First-principles data

Within DFT (r2SCAN), the (110) surface of AgZnPS4 (Pna21) (ending in S over AgS, from the bulk band edges) is found to have an E_vac − E_CBM of 4.09 eV. Within hybrid DFT (HSE06), the (001) surface of BaMnP2O7 (P21/c) (ending in O over Ba, from the bulk band edges) is found to have an E_vac − E_CBM of 0.89 eV. a MgO₆P₂(110) slab (C2/c) (terminated by O over P, from the bulk band edges) was studied in DFT (r2SCAN), where its E_vac − E_CBM equals 3.90 eV. Within DFT (r2SCAN), an O₅Si₂Sr(110) slab (Cmce) (terminated by a half layer of Si₂O₄ over SrSiO₃, SrSiO₃ and Si₂O₄, from the bulk band edges) is found to have an E_vac − E_CBM of 1.72 eV. Within hybrid DFT (HSE06), a HfO₄Ti(010) slab (P2/c) (terminated by 2 O over Ti, from the bulk band edges) is found to have an E_vac − E_CBM of 3.71 eV. The (01-12) surface of Sr3MgPtO6 (R-3c) (ending in O over SrMg, from the bulk band edges) was studied in DFT (r2SCAN), where its E_vac − E_CBM equals 1.19 eV. a CuKO₂(110) slab (Cmcm) (terminated by K over 2 O, from the bulk band edges) was studied in DFT (r2SCAN), where its E_vac − E_CBM equals 2.63 eV. The (110) surface of Rb2HgSnTe4 (I-42m) (ending in half a plane of Rb over Te, from the bulk band edges) was studied in r2SCAN+rVV10, where its E_vac − E_CBM equals 2.62 eV. Within hybrid DFT (HSE06), a BaFO₄Ru(010) slab (P-1) (terminated by O over O, from the bulk band edges) is found to have an E_vac − E_CBM of 6.39 eV. Within hybrid DFT (HSE06), the (101) surface of KO3 (I4/mcm) (ending in O over O and K2O2, from the bulk band edges) is found to have an E_vac − E_CBM of 3.20 eV. Within r2SCAN+rVV10, the (103) surface of Ge2SeS (P21/m) (ending in Se over S, from the bulk band edges) is found to have an E_vac − E_CBM of 4.27 eV. As measured, CSi (4H, P63mc) has an electron affinity of 3.17 eV. a CSi(10-10) slab (P6₃mc) (terminated by CSi (out of Si5C5) over Si4C4 (out of Si5C5) and Si6C6, from the bulk band edges) was studied in hybrid DFT (HSE06), where its E_vac − E_CBM equals 3.31 eV. Within r2SCAN+rVV10, a SSe(133) slab (Fddd) (terminated by SSe over SSe and SSe, from the bulk band edges) is found to have an E_vac − E_CBM of 3.87 eV. Within r2SCAN+rVV10, a Br₄GaLi(010) slab (P2₁/c) (terminated by Li over Br, from the bulk band edges) is found to have an E_vac − E_CBM of 3.50 eV. an O₆PtSr₃Zn(01-12) slab (R-3c) (terminated by O over Sr, from the bulk band edges) was studied in DFT (r2SCAN), where its E_vac − E_CBM equals 1.95 eV. a double perovskite Ba₂MgMoO₆(110) slab (terminated by 2 O over Ba₂MgMoO₂, from the bulk band edges) was studied in hybrid DFT (HSE06), where its E_vac − E_CBM equals 3.37 eV. a BaO₃Sr₂(010) slab (Immm) (terminated by BaO3Sr2 over BaO3Sr2, from the bulk band edges) was studied in DFT (r2SCAN), where its E_vac − E_CBM equals 0.58 eV. a CuORb(001) slab (I4/mmm) (terminated by CuORb over CuORb, from the bulk band edges) was studied in DFT (r2SCAN), where its E_vac − E_CBM equals 1.73 eV. a vacancy-ordered double perovskite Cl₆Cs₂Te(110) slab (terminated by a half layer of Cl over Cs₂TeCl₂, from the bulk band edges) was studied in hybrid DFT (HSE06), where its E_vac − E_CBM equals 3.68 eV. The (14-50) surface of La3YO6 (R-3) (ending in O over LaO, from the bulk band edges) was studied in DFT (r2SCAN), where its E_vac − E_CBM equals 0.24 eV. an O₄RhV(001) slab (Cmcm) (terminated by a half layer of Rh over O, from the bulk band edges) was studied in hybrid DFT (HSE06), where its E_vac − E_CBM equals 4.37 eV. Within hybrid DFT (HSE06), a Co₂Na₇O₆Rb(110) slab (C2/m) (terminated by a half layer of Rb over Na, from the bulk band edges) is found to have an E_vac − E_CBM of 0.31 eV. an I₃Y(10-11) slab (R-3) (terminated by I over I and Y, from the bulk band edges) was studied in hybrid DFT (HSE06), where its E_vac − E_CBM equals 3.82 eV. a Hf₂InPt₂Sb(101) slab (I-42d) (terminated by Pt over HfSb, from the bulk band edges) was studied in DFT (r2SCAN), where its E_vac − E_CBM equals 3.48 eV. In experiments on MoTe2 (P63/mmc), the electron affinity is 4.14 eV (film, 5.6 nm, UPS valence edge combined with the Tauc gap). a MoTe₂(0001) slab (P-6m2) (terminated by Te over Mo, Te, Te, Mo, Te and Te, from the bulk band edges) was studied in hybrid DFT (HSE06), where its E_vac − E_CBM equals 3.84 eV. a C₄H₆Mn₂O₆(010) slab (P2₁/c) (terminated by H₂O over O, from the bulk band edges) was studied in hybrid DFT (HSE06), where its E_vac − E_CBM equals 0.91 eV. Within DFT (r2SCAN), a GaInO₃ II(10-10) slab (terminated by GaO₂ over In₂O₂, from the bulk band edges) is found to have an E_vac − E_CBM of 4.36 eV. The (110) surface of Ag2InGaS4 (I-4) (ending in S over AgIn, from the bulk band edges) was studied in hybrid DFT (HSE06), where its E_vac − E_CBM equals 4.60 eV. Within hybrid DFT (HSE06), a Ba₂BiIrO₆(110) slab (P-1) (terminated by O over 2 Ba, from the bulk band edges) is found to have an E_vac − E_CBM of 1.64 eV. Within r2SCAN+rVV10, a Ge₇SnTe₈(11-20) slab (R3m) (terminated by Ge₄Te₄ over SnGe₃Te₄, from the bulk band edges) is found to have an E_vac − E_CBM of 4.17 eV. Within r2SCAN+rVV10, the (001) surface of BaYAuTeSe2 (Cmcm) (ending in half a plane of BaAuTe over Se, from the bulk band edges) is found to have an E_vac − E_CBM of 3.76 eV. The (021) surface of CaNi2O3(O2) (Pmmn) (ending in 2 O over O, from the bulk band edges) was studied in DFT (r2SCAN), where its E_vac − E_CBM equals 5.29 eV.